formula; symmetry; case; functional; remark; mean atomic volume [Å3/atom]; lab value
Co21Ga1.5Ti0.5B6; Fm-3m, cubic; disordered solid solution; r2SCAN; -; 9.7; -
ScPSe2S2; P-1, triclinic; -; r²SCAN+rVV10; -; 23.7; -
Sc0.233Hf0.767N; Fm-3m, cubic; disordered solid solution; r2SCAN; Its Hf was calculated without spin, though such an ion may have a moment. In our three tests the state with spin was the lower, so these values may be a wrong state's; 11.5; -
Heusler GaVNi2; -; -; r2SCAN; -; 11.8; volume 12.23 Å³/atom (diffraction)